Simulation summary

BiSb3STe5 (R3m) by PBE+D3(BJ) -> atomic volume 30.4 A^3/atom
monoclinic Zn2CdMgO4 (No. 6) by DFT-PBE (remark: doubtful) -> ε∞ (isotropic average) 4.118, n_avg (long-wavelength limit, mean over directions) 2.029
orthorhombic Pb8SSe7 (No. 47) by DFT (LDA) -> ΔHf -0.61 eV atom⁻¹
thortveitite-type In2Si2O7, +2.4% uniaxial strain along [100], other dimensions held by HSE06@PBE -> computed minimum vertical band gap 4.537 eV
Sc2InAlN4 (R3m) by DFT-PBE -> direction-averaged hole mass mh (harmonic mean) 0.611 m0
CrSi2 (I4/mmm) by DFT-PBEsol -> bulk modulus K 210 GPa; vs experimental value: CrSi2 (P6222): bulk modulus = 172 GPa (single crystal)
cubic Ag2O (Pn-3m), -0.8% biaxial strain in the (001) plane by DFT-PBE -> atomic volume 18.6 A^3/atom; vs experimental value: unstrained Ag2O (Pn-3m): volume = 17.50 Å³/atom (diffraction)
4H-Ge (P63/mmc), -3% biaxial strain in the (0001) plane by DFT-PBE -> atomic volume 22.8 A^3/atom; vs experimental value: unstrained Ge (Fd-3m): volume = 22.63 Å³/atom (diffraction)
RbCaBr2I (Pmma) by DFT-PBE -> atomic volume 41.0 A^3/atom
trigonal AlBN2 (No. 156) by HSE06@PBE -> computed minimum vertical band gap 6.454 eV
Sn6SSe3Te2 (C2/m), +2.4% biaxial strain in the (001) plane, other dimensions held by PET-OMat-S (machine-learned potential) -> ΔE vs. the undeformed cell 9.793 meV/atom, ⟨σ∥⟩ (tension positive) 2.133 GPa
tetragonal In3P2As (No. 119), -1.6% biaxial strain in the (100) plane by DFT-r2SCAN -> computed Eg 0.71 eV
Pb2TiSnO6 (Pmm2) by DFT-PBE -> me* 0.61 m0
CdHg3Br8 (P-42m), +2% biaxial strain in the (001) plane, other dimensions held by PBE0@PBE -> computed Eg 3.36 eV
orthorhombic NiFe3Si8 (No. 47) by DFT-PBEsol -> ρ 4.901 g/cc, avg. NN distance rNN 2.296 Å, unit-cell parameter a 3.748 Å, cell parameter along the b axis 5.408 Å, c 7.536 Å, average Fe-site bond length (8 nearest neighbors) 2.311 Å
InS, freestanding sheet, -0.5% biaxial strain in its plane by rSCAN -> conduction band minimum below the vacuum level 3.69 eV
zinc blende FeO (No. 216), on the lattice of ZnO by DFT (LDA) -> θD from the mean sound velocity 175.8 K; vs experimental value: unstrained FeO (rock salt, Fm-3m): Debye temperature = 494 K (298 K, from elastic constants, nonstoichiometric Fe(1-x)O, velocity of sound)
orthorhombic SnO (No. 31), -0.5% uniaxial strain along [001] by PBE+D3(BJ) -> wavenumber of the lowest-lying optical phonon at the Brillouin zone centre (negative if imaginary) 95.68 cm^-1
Mg2Br3Cl, freestanding sheet by DFT-r2SCAN -> ionisation energy 7.06 eV
bunsenite (NiO) by PET-OMat-S (machine-learned potential) (remark: not the ground state) -> atomic volume 9.4 A^3/atom; vs experimental value: volume = 9.08 Å³/atom (diffraction)
monoclinic Pd2Ru2Si3Ge (No. 6) by PET-OMat-S (machine-learned potential) -> atomic volume 14.6 A^3/atom
cubic InP (No. 216), -3% biaxial strain in the (001) plane by Vashishta (force field) -> ΔE vs. the undeformed cell 13.68 meV/atom, ⟨σ∥⟩ (tension positive) -2.710 GPa
trigonal Sn3S2Se4 (No. 164), P-3m1 order with 17% unlike pairs by PET-OMat-S+D3(BJ) (machine-learned potential) -> atomic volume 24.6 A^3/atom
Mg2Si (Fm-3m) by DFT-PBE -> atomic volume 21.4 A^3/atom; vs experimental value: volume = 21.34 Å³/atom (diffraction)